Simulation summary

| Crystal | Symmetry | Case | lab value | Method | Remark | Result |
|---|---|---|---|---|---|---|
| Ce$_2$PdGe | P2$_1$/m, monoclinic | - | - | r²SCAN | doubtful: it includes the strain energy of another functional's geometry | E$_f$ -0.8 eV atom⁻¹ |
| BaLa$_2$MgS$_5$ | I4/mcm, tetragonal | ε = +2% along [110], all other strain components zero | - | r²SCAN | - | harmonic average of the effective mass of holes over crystal directions 0.767 m_0; energy relative to the unstrained structure 3.034 meV per atom; uniaxial tensile stress (negative in compression) 2.005 GPa |
| BaHgAsF | P4/nmm | at 3 GPa | - | DFT-LDA | - | volume per atom 21 Å^3/atom |
| Pb$_2$Cd$_2$SnSe$_5$ | R3m, rhombohedral | - | - | r²SCAN | doubtful: it includes the strain energy of another functional's geometry | E$_f$ -0.6 eV atom⁻¹ |
| BaSrHgSn | F$\bar{4}$3m, cubic | - | - | GGA-PBEsol | - | E$_f$ -0.7 eV atom⁻¹ |
| Mn$_2$IrNi$_3$Ga$_2$ | P$\bar{4}$m2, tetragonal | - | - | r²SCAN | - | net magnetization 1.1 μB per atom |
| Cu$_9$InSn$_2$ | P4/mmm, tetragonal | - | - | GGA-PBEsol | - | mass per unit volume 9.292 g/cm³; mean distance to the closest neighbouring atom 2.683 Å; unit-cell parameter a 3.799 Å; unit cell dimension c 11.45 Å; mean bond length between the Cu site and its 12 nearest neighbours 2.690 Å |
| BAlN$_2$ | Pca2$_1$, orthorhombic | biaxially strained by +1.5% in the (001) plane | - | DFT-LDA | - | harmonic average of the effective mass of holes over crystal directions 0.671 m_0 |
| LaRu$_2$Si | Cmcm, orthorhombic | external pressure of 16 GPa | - | GGA-PBEsol | - | electronic density of states near the Fermi level (within about 0.2 eV) 0.638 states/eV per atom |
| MgIr$_2$Sn$_2$ | P4/nmm, tetragonal | - | - | GGA-PBEsol | doubtful | electronic density of states near the Fermi level (within about 0.2 eV) 0.301 states/eV per atom |
| MgIn2Se2Te2 | C2 | - | - | HSE | - | computed band-gap energy 1.9 eV |
| Sn$_3$Bi$_2$Se$_3$Te$_3$ | C2/m, monoclinic | +3% (010) biaxial strain, out-of-plane dimension fixed | - | MACE-MPA-0 (machine-learned potential) | - | energy relative to the unstrained structure 14.78 meV per atom; average in-plane stress (tensile positive) 2.299 GPa |
| Mg$_2$HgSe$_2$Te | Cmc2$_1$, orthorhombic | - | - | GGA-PBEsol | - | electron effective mass m* 0.14 m_0 |
| NaCl-type indium arsenide | - | - | InAs (F-43m): volume 27.79 Å³/atom (diffraction) | HSE | - | volume per atom 23 Å^3/atom |
| AuAg$_2$In$_4$ | C2/m, monoclinic | - | - | GGA-PBEsol | - | electronic density of states near the Fermi level (within about 0.2 eV) 0.394 states/eV per atom |
| PtZn$_2$Cu$_4$ | R3m, rhombohedral | - | - | PET-OMat-S (machine-learned potential) | - | E$_f$ -0.1 eV atom⁻¹ |
| FePt$_2$Ni | P2/m, monoclinic | - | - | SevenNet-l3i5 (machine-learned potential) | - | E$_f$ -0.1 eV atom⁻¹ |
| RuPt | Pm$\bar{3}$m, cubic | - | - | GGA-PBEsol | doubtful: the cell is unstable against strain in DFT | C$_{11}$ 169.7 GPa; C$_{12}$ 357.3 GPa; C$_{44}$ 200.0 GPa |
| NaLuTe$_2$ | P$\bar{6}$m2, hexagonal | - | - | mTASK | - | computed band-gap energy 0.0 eV |
| La$_2$Pd$_4$Pt$_2$Al | C2/m, monoclinic | ε_[001] = +1.2%, uniaxial | - | r2SCAN-L | - | electronic density of states near the Fermi level (within about 0.2 eV) 0.378 states/eV per atom |
| Fe5Si | P-3m1 | -1% biaxial strain in the (0001) plane | - | GGA-PBEsol | - | electronic density of states near the Fermi level (within about 0.2 eV) 0.827 states/eV per atom; degree of spin polarisation around E$_F$ -7.07 %; highest spin moment of any atom 2.306 Bohr magnetons; spin-orbit-induced magnetic anisotropy energy (positive for an easy axis) 0.005 meV per atom; K$_u$ 0.082 MJ/m³; atomic orbital magnetic moment (most magnetic element) 0.035 Bohr magnetons |
| N-niobium pentoxide | - | biaxially strained by -1.2% in the (001) plane | unstrained Nb2O5 (orthorhombic, Pbam): band gap 3.5 eV | HSE | - | computed E$_g$^dir 3.675 eV; energy relative to the unstrained structure 5.448 meV per atom; average in-plane stress (tensile positive) -5.242 GPa |
| Pb$_3$GeO$_8$ | P2, monoclinic | biaxially strained by -3% in the (001) plane | - | PET-OMat-S (machine-learned potential) | - | energy relative to the unstrained structure 15.03 meV per atom; average in-plane stress (tensile positive) -6.398 GPa |
| V$_2$TiReS$_8$ | Pm, monoclinic | - | - | r2SCAN+D3(BJ) | - | computed band-gap energy 0.0 eV |
| NaBaVF6 | P312 | - | - | SevenNet-l3i5 (machine-learned potential) | - | C$_{44}$ 26.88 GPa; Poisson's ratio (Hill) 0.332; isotropic aggregate V$_P$ 4.407 km/s; polycrystalline transverse sound velocity 2.212 km/s; Debye temperature from elastic constants 285.8 K |
| Rb2MgCdF6 | Fm-3m | - | - | TPSSh | - | volume per atom 15 Å^3/atom |
| magnesium nitride | P6$_3$/mmc, hexagonal | - | - | SCAN+rVV10 | - | volume per atom 12 Å^3/atom |
| Ru$_2$FeAl | Fm$\bar{3}$m, cubic | biaxially strained by +0.8% in the (110) plane | - | DFT-LDA | not the ground state | net magnetization 0.7 μB per atom |
| α-MoCl4 | C2/m | on the lattice of NbCl4 | - | MS-B86bl | - | electronic density of states near the Fermi level (within about 0.2 eV) 0.392 states/eV per atom; degree of spin polarisation around E$_F$ 99.68 %; highest spin moment of any atom 0.810 Bohr magnetons |
| HfS₃Se₃TiZr | R3, no. 146 | - | - | rev-vdW-DF2 | - | E$_f$ -1.5 eV atom⁻¹ |
| MoMnBr$_5$ | C2/c, monoclinic | - | - | vdW-DF-C09 | doubtful | electron effective mass m* 1.62 m_0 |
| FeMn$_3$Pd$_3$ | Cm, monoclinic | - | - | GGA-PBEsol | not the ground state | mass per unit volume 9.166 g/cm³; mean distance to the closest neighbouring atom 2.600 Å; unit-cell parameter a 8.998 Å; b 2.791 Å; unit cell dimension c 7.800 Å; ∠(a, c) of the conventional cell 93.07 degrees |